DFT results

Calculations on Ca2NbO4 [Pbam] with HSE06 yield a computed lowest direct bandgap of 2.15 eV.
With r2SCAN, we obtain for La2Ni7 [R-3m] (remark: the magnetic order is undecided) a magnetization M of 0.1 Bohr magnetons per atom. When La2Ni7 (P63/mmc) is measured, the saturation moment per atom is 0.06778 μB (polycrystal, in a saturating field, 5 K, magnetisation to 9 T).
Calculations on a (100)-oriented surface of InAl4Sb5 [Imm2] with the study of adsorption in HSE06 (starting from r²SCAN+rVV10's structures) yield an E_ad of H using HSE06 of 0.54 eV.
Calculations on a (211)-oriented surface of Ba2Ti2O5 [P4/mmm] with r2SCAN yield an ionisation energy of 2.3 eV.